DFT results

* Ca1 H4 K1 Rb1 (I4mm, tetragonal), +1.8% shear deformation between [001] and [100]: RS-DDH calculated Eg (direct) 6.011 eV
* In1 O8 Sc1 W2 (P-3m1, trigonal): TASK (remark: doubtful) conduction-band effective mass 1.25 m₀
* Ag2 Cu4 La1 (I4/mmm, tetragonal): PET-OMAD-S (machine-learned potential) E_form 0.0 eV per atom
* Hf1 O4 Zr1 (Pc, monoclinic): vdW-DF (remark: doubtful: it includes the strain energy of another functional's geometry) excess enthalpy over a mechanical mixture of P21/c HfO2 and P21/c ZrO2 0.849 meV atom⁻¹
* Pd1 Te1 Y2 (R-3m, rhombohedral): r2SCAN meta-GGA frequency of the lowest Γ-point optical mode (negative values denote imaginary frequencies) 97.30 1/cm, ρph(300 K) in the ab plane 81.55 micro-ohm cm, ρph(300 K) along c 75.41 micro-ohm cm, electron-phonon coupling strength λ 0.612, electron mean free path at 300 K 3.867 nm
* hcp Al (P6_3/mmc, hexagonal), [0001] axis strained uniaxially by +1.6%: HISS calculated energy band gap 0.0 eV [observed: unstrained Al (phase not stated): band gap = 0 eV (a metal, no gap)]
* InPS4 (I-4), +1.5% uniaxial strain along [001], other dimensions held: HSE06 hybrid DFT calculated energy band gap 3.5 eV [observed: unstrained InPS4 (I-4): band gap = 3.44 eV]
* Ge2 Ni2 Y1 (Fmmm, orthorhombic): PET-OMat-S (machine-learned potential) maximum phonon frequency at Γ (simulation cell) 263.8 1/cm
* In4N2PAs (Pmm2): DFT (PBEsol) E_form 0.1 eV per atom
* Ge1 Sb1 Se3 (R-3, rhombohedral): r2SCAN+D3(BJ) volume per atom 27 Å³ per atom
* C1 N4 Si2 (Aea2, orthorhombic), +0.75% shear deformation between [001] and [100]: r2SCAN meta-GGA frequency of the lowest Γ-point optical mode (negative values denote imaginary frequencies) 98.88 1/cm, average high-frequency dielectric constant 3.343, orientationally averaged refractive index in the long-wavelength limit 1.828
* Mg1 N2 Sc4 Ti2 Zn1 (I4/mmm, tetragonal): DFT-LDA (remark: doubtful: the cell and its end members may not have kept one structure) excess enthalpy over a mechanical mixture of P4/mmm Sc2TiZnN and P4/mmm Sc2TiMgN 11.90 meV atom⁻¹
* Ba5 Sb4 (Cmce, orthorhombic): DFT (PBEsol) E_form -1.1 eV per atom
* Al1 B1 Ga1 P3 (P3m1, trigonal), (0001) plane strained biaxially by -0.75%: DFT (PBEsol) energy relative to the unstrained structure 1.277 meV atom⁻¹, mean in-plane stress σ∥ (positive = tensile) -1.571 GPa
* KInC2O6 (R-3), +1.6% biaxial strain in the (0001) plane, other dimensions held: GW (G₀W₀@HSE06) calculated energy band gap 6.9 eV
* F1 H2 Mg1 Rb1 (P4/mmm, tetragonal), [110] axis strained uniaxially by +2.25%: HSE06 hybrid DFT calculated energy band gap 3.7 eV
* L11 CuNi: DFT (PBEsol) volume per atom 11 Å³ per atom
* Cu1 Li1 Na1 P1 S4 (I-4, tetragonal): HSE06 hybrid DFT calculated Eg (direct) 3.387 eV
* Al3 Fe1 Y1 Zr1 (R3m, rhombohedral): PET-OMat-S (machine-learned potential) volume per atom 18 Å³ per atom
* Ga2 In1 N3 (P3m1, trigonal): SevenNet-l3i5 (machine-learned potential) E_form -0.3 eV per atom
* B1 Cu1 Hg2 S4 (I-4, tetragonal): PET-OMAD-S (machine-learned potential) single-crystal elastic constant C44 36.32 GPa, Voigt-Reuss-Hill Poisson ratio ν_VRH 0.354, polycrystalline longitudinal elastic wave velocity vl 4.148 km/s, polycrystalline shear wave velocity 1.970 km/s, Debye temperature (elastic) 248.6 K
* B1 Pd1 (P4/nmm, tetragonal): r2SCAN meta-GGA (remark: doubtful: the k-mesh, or the interpolation on it, may be too coarse) near-Fermi-level density of states (DOS, window half-width ≈ 0.2 eV) 0.235 states/eV per atom, ⟨vF⟩ 4.919 10⁵ m/s
* Cd5 Hg3 S5 Se3 (P3m1, trigonal): DFT (PBEsol) volume per atom 26 Å³ per atom
* ferroelectric LiNbO3 (R3c), +0.5% biaxial strain in the (11-20) plane: HSE06 hybrid DFT calculated energy band gap 5.1 eV [observed: unstrained LiNbO3 (ferroelectric, R3c): optical gap = 3.78 eV (direct, optical absorption)]